NaSmP2S6 (P21/c): calculated and measured properties

Volume. In the lab it is 21.80 Å³/atom (diffraction). Calculations give 21.48 Å³/atom with DFT-PBEsol, 25 Å³/atom with BLYP, 24.14 Å³/atom with B3LYP, 23 Å³/atom with BEEF-vdW, 22.6 Å³/atom with DFT-HSE06, 22.55 Å³/atom with PBE0, 20.69 Å³/atom with HSE06+D3, 22.27 Å³/atom with revTPSS, 22.29 Å³/atom with DFT-r2SCAN, 22.95 Å³/atom with DFT-PBE, 20.46 Å³/atom with DFT (LDA), 22.02 Å³/atom with SCAN, 21.78 Å³/atom with r2SCAN+D4 and 21.5 Å³/atom with vdW-DF3-opt2.